wurtzite CuCl (P63mc): calculated and measured properties

### Lattice constant c
| source | value | notes |
|---|---|---|
| lab | 6.42 Å | wurtzite, 298 K |
| PBEsol | 6.196 Å | calculated |
| r2SCAN | 6.277 Å | calculated |
| PBE+D3(BJ) | 6.289 Å | calculated |
| PBE | 6.325 Å | calculated |

### Volume
| source | value | notes |
|---|---|---|
| lab | 21.25 Å³/atom | diffraction |
| PET-OMat-S (machine-learned potential) | 19.71 Å³/atom | calculated |
| LDA | 18.01 Å³/atom | calculated |
| SevenNet-l3i5 (machine-learned potential) | 19.69 Å³/atom | calculated |
| PBE | 20 Å³/atom | calculated |
| r2SCAN+D3(BJ) | 18.82 Å³/atom | calculated |
| PBEsol | 18.57 Å³/atom | calculated |
| CHGNet 0.3.0 (machine-learned potential) | 19.7 Å³/atom | calculated |
| RPBE | 21.47 Å³/atom | calculated |
| GFN1-xTB (tight binding) | 20.91 Å³/atom | calculated |
| r2SCAN | 19.22 Å³/atom | calculated |
| vdW-DF | 22.22 Å³/atom | calculated |
| PW91 | 20.25 Å³/atom | calculated |
| optB88-vdW | 19.97 Å³/atom | calculated |
| PBE+D4 | 19.17 Å³/atom | calculated |

### Lattice constant a
| source | value | notes |
|---|---|---|
| lab | 3.91 Å | wurtzite, 298 K |
| PBE+D3(BJ) | 3.753 Å | calculated |
| r2SCAN | 3.761 Å | calculated |
| PBEsol | 3.72 Å | calculated |
| PBE | 3.82 Å | calculated |